Sc2CoIn8 in P4/mmm
functional: SG4
mean atomic volume: 21.1 Å³/atom

Cu2O in Imma, +1% (010) biaxial strain
functional: PET-MAD-S 1.6 (machine-learned potential)
remark: doubtful: it relaxed to a cell whose proportions differ from the given one's by over 8%
mean atomic volume: 13.3 Å³/atom
observed: unstrained Cu2O (Pn-3m): volume 12.97 Å³/atom (diffraction)

Rb2SiH6 in Fm-3m, -1% (111) biaxial strain
functional: r2SCAN0
mean atomic volume: 14.5 Å³/atom

Zn5Cu in P4/mmm
functional: r2SCAN
mean atomic volume: 13.7 Å³/atom

C2H3P5O2 in P212121
functional: rVV10
mean atomic volume: 15.6 Å³/atom

Sn2Ge2SeSTe2 in Pm
functional: r2SCAN
mean atomic volume: 27.6 Å³/atom

Pt2TeSe6 in P-31m
functional: PBEsol
mean atomic volume: 21.4 Å³/atom

Cu in R-3m
functional: PET-OMat-S (machine-learned potential)
mean atomic volume: 11.8 Å³/atom
observed: Cu (Fm-3m): volume 11.58 Å³/atom (diffraction)